Computed values

Calculations on a Ga-for-C substitution in NiC4N6 (Ni(dca)2) [P4_2/mnm] (1 in 16) with hybrid DFT (HSE06) yield a calculated width of the largest electronic gap close to E_F of 2.560 eV, a calculated energy of the lowest unoccupied state relative to the highest occupied state of 2.560 eV, a total spin magnetic moment of the cell of 7 μ_B and a largest on-site spin moment of 1.756 μ_B.

With RS-DDH, we obtain for SrClBr [Pm] a calculated width of the largest electronic gap close to E_F of 7.298 eV and a calculated energy of the lowest unoccupied state relative to the highest occupied state of 7.298 eV.

Calculations on tetragonal zircon BiVO4 [I41/amd] with evGW0@PBEsol yield a calculated width of the largest electronic gap close to E_F of 4.833 eV and a calculated energy of the lowest unoccupied state relative to the highest occupied state of 4.833 eV.

Calculations on Zr substituting for Ti in half-Heusler TiRhSb [F-43m] (1 in 8) with TASK yield a calculated width of the largest electronic gap close to E_F of 1.003 eV and a calculated energy of the lowest unoccupied state relative to the highest occupied state of 1.003 eV.

In experiments on CdGeP2 (chalcopyrite, I-42d), the band gap is 1.72 eV (300 K, direct, undoped). Calculations on a Co-for-Ge substitution in cadmium germanium diphosphide chalcopyrite (1 in 8) with DD-RSH-CAM (remark: doubtful) yield a calculated width of the largest electronic gap close to E_F of 0.916 eV and a calculated energy of the lowest unoccupied state relative to the highest occupied state of 0.000 eV.

Calculations on a neutral Se-on-Te antisite in a sheet of Mo2Se3Te (36-atom cell) with hybrid DFT (HSE06) yield a calculated width of the largest electronic gap close to E_F of 1.836 eV and a calculated energy of the lowest unoccupied state relative to the highest occupied state of 1.836 eV.

Calculations on LiNbO2 (lithium niobite) [P6_3/mmc] with DFT (LDA) yield a calculated width of the largest electronic gap close to E_F of 1.621 eV and a calculated energy of the lowest unoccupied state relative to the highest occupied state of 1.621 eV.

Experimentally, undoped GaN (P63mc) has a band gap of 3.42 eV (direct). With hybrid DFT (HSE06), we obtain for a Cl-for-N substitution in rock-salt gallium mononitride (1 in 27) a calculated width of the largest electronic gap close to E_F of 1.386 eV.

With DD-r²SCANH, we obtain for a Fe-for-Ge substitution in Bi2Ge3O9 [P6_3/m] (1 in 6) a calculated width of the largest electronic gap close to E_F of 2.684 eV, a calculated energy of the lowest unoccupied state relative to the highest occupied state of 2.659 eV, a total spin magnetic moment of the cell of 4 μ_B and a largest on-site spin moment of 3.485 μ_B.

With optB88-vdW, we obtain for ordered PtS1.6Se0.4 [P-3m1] a calculated width of the largest electronic gap close to E_F of 0.404 eV and a calculated energy of the lowest unoccupied state relative to the highest occupied state of 0.404 eV.

Calculations on a Ni-for-Li substitution (site 2 of 2) in Li3AlGa2O6 [C2/m] (1 in 12) with TASK (remark: doubtful) yield a calculated width of the largest electronic gap close to E_F of 1.001 eV.

With DFT (r2SCAN), we obtain for Sn substituting for Si (site 2 of 2) in MgBeSi2As4 [I-4] (1 in 16) a calculated width of the largest electronic gap close to E_F of 1.447 eV and a calculated energy of the lowest unoccupied state relative to the highest occupied state of 1.447 eV.

With DFT (r2SCAN), we obtain for ordered Cd0.5Zn0.5Se0.5Te0.5 [Cc] a calculated width of the largest electronic gap close to E_F of 1.288 eV and a calculated energy of the lowest unoccupied state relative to the highest occupied state of 1.288 eV.

Experiment gives undoped ZnTa2O6 (Pbcn) a band gap of 4.36 eV. With GAM, we obtain for a Cd-for-Ta substitution in ZnTa2O6 (zinc tantalate) [P4_2/mnm] (1 in 8) a calculated width of the largest electronic gap close to E_F of 2.686 eV and a calculated energy of the lowest unoccupied state relative to the highest occupied state of 0.000 eV.

In experiments on Bi4Si3O12 (I-43d), the optical gap is 4.35 eV (single crystal, transmission cut-off wavelength). Calculations on Bi4Si3O12 [I-43d] with DD-PBE0 yield a calculated width of the largest electronic gap close to E_F of 6.092 eV and a calculated energy of the lowest unoccupied state relative to the highest occupied state of 6.092 eV.

With DFT (r2SCAN), we obtain for a neutral Cu vacancy in SrCu2Se2 [P-3m1] (45-atom cell) a calculated width of the largest electronic gap close to E_F of 1.068 eV and a calculated energy of the lowest unoccupied state relative to the highest occupied state of 0.000 eV.

Calculations on a S-for-Se substitution (next to 1 Al and 2 In) in CuIn4AlSe8 [P-42m] (12.5% S) with AM05 yield a calculated width of the largest electronic gap close to E_F of 0.295 eV and a calculated energy of the lowest unoccupied state relative to the highest occupied state of 0.295 eV.

With hybrid DFT (HSE06), we obtain for a neutral Ga vacancy in Pb3Ga3Ge2SbO14 [P321] (46-atom cell) a calculated width of the largest electronic gap close to E_F of 2.077 eV, a calculated energy of the lowest unoccupied state relative to the highest occupied state of 1.092 eV, a total spin magnetic moment of the cell of 1 μ_B and a largest on-site spin moment of 0.233 μ_B.

Calculations on a B-for-C substitution in CdFeC2O6 [R-3] (1 in 8) with DFT-PBEsol (remark: doubtful) yield a calculated width of the largest electronic gap close to E_F of 1.038 eV.

With DFT (r2SCAN), we obtain for a neutral K interstitial in CsKNa2Te2 [P4mm] (24-atom cell) a calculated width of the largest electronic gap close to E_F of 2.443 eV and a calculated energy of the lowest unoccupied state relative to the highest occupied state of 0.000 eV.

With GW (G0W0@r²SCAN), we obtain for the neutral In vacancy (site 1 of 2) in In2Ga2Al3N7 [R3m] (42-atom cell) a calculated width of the largest electronic gap close to E_F of 0.738 eV and a calculated energy of the lowest unoccupied state relative to the highest occupied state of 0.738 eV.

When undoped SrSnO3 (Pnma) is measured, the band gap is 3.9 eV (powder, 295 K, UV-Vis-NIR reflectance). Calculations on Re substituting for Sr in SrSnO3 [Imma] (1 in 8) with optB88-vdW (remark: doubtful: the moment doesn't fit the electron count, so bands are partly filled on this k-mesh) yield a calculated width of the largest electronic gap close to E_F of 0.919 eV and a calculated energy of the lowest unoccupied state relative to the highest occupied state of 0.000 eV.

With hybrid DFT (HSE06), we obtain for the neutral S vacancy in Y2SSe2 [Cmcm] (30-atom cell) (remark: doubtful: the moment doesn't fit the electron count, so bands are partly filled on this k-mesh) a calculated width of the largest electronic gap close to E_F of 0.561 eV, a calculated energy of the lowest unoccupied state relative to the highest occupied state of 0.000 eV, a total spin magnetic moment of the cell of 0.750 μ_B and a largest on-site spin moment of 0.064 μ_B.

With PBEsol+D3, we obtain for an In-for-Ga substitution (site 1 of 5) in Ga5Al2N7 [R3m] (20% In) a calculated width of the largest electronic gap close to E_F of 1.134 eV and a calculated energy of the lowest unoccupied state relative to the highest occupied state of 1.134 eV.

As measured, undoped SiSe2 (phase not stated) has a band gap of 2.4 eV. With GW (G0W0@r²SCAN), we obtain for a Re-for-Si substitution in orthorhombic silicon(IV) selenide (1 in 16) a calculated width of the largest electronic gap close to E_F of 1.406 eV and a calculated energy of the lowest unoccupied state relative to the highest occupied state of 1.406 eV.

Experimentally, Ga0.8Al0.2As (alloy, F-43m) has a band gap of 1.76 eV (film, low temperature, -400 mV bias, photocurrent onset). Calculations on a Te-for-As substitution (site 1 of 3) in ordered Ga0.8Al0.2As [I-4m2] (1 in 15) with hybrid DFT (HSE06) yield a calculated width of the largest electronic gap close to E_F of 1.360 eV and a calculated energy of the lowest unoccupied state relative to the highest occupied state of 0.000 eV.

With BEEF-vdW, we obtain for a Sb-for-Te substitution (site 5 of 5) in Be3Zn3SeTe5 [P3m1] (1 in 15) a calculated width of the largest electronic gap close to E_F of 0.669 eV and a calculated energy of the lowest unoccupied state relative to the highest occupied state of 0.000 eV.

In the lab, GaAs (F-43m) shows a band gap of 1.35 eV (direct). With DFT-PBEsol, we obtain for 2H-gallium monoarsenide a calculated width of the largest electronic gap close to E_F of 0.430 eV and a calculated energy of the lowest unoccupied state relative to the highest occupied state of 0.430 eV.

Calculations on an Al-for-Sc substitution (site 3 of 4) in YSc7N8 [Pmmm] (1 in 14) with hybrid DFT (HSE06) yield a calculated width of the largest electronic gap close to E_F of 1.031 eV and a calculated energy of the lowest unoccupied state relative to the highest occupied state of 1.031 eV.

Experiment gives MgSiN2 (Pna21) a band gap of 5.6 eV (X-ray emission and absorption). With TASK, we obtain for orthorhombic magnesium silicon nitride a calculated width of the largest electronic gap close to E_F of 5.974 eV and a calculated energy of the lowest unoccupied state relative to the highest occupied state of 5.974 eV.

Measurements on undoped MgGeP2 (sphalerite, F-43m) find a band gap of 2.0 eV. Calculations on an Ag-for-Mg substitution in chalcopyrite magnesium germanium diphosphide (6.25% Ag) with hybrid DFT (HSE06) yield a calculated width of the largest electronic gap close to E_F of 1.411 eV and a largest on-site spin moment of 0.122 μ_B.

Calculations on Zn2Ti3O8 [C2/m] with DD-RSH-CAM yield a calculated width of the largest electronic gap close to E_F of 5.319 eV and a calculated energy of the lowest unoccupied state relative to the highest occupied state of 5.319 eV.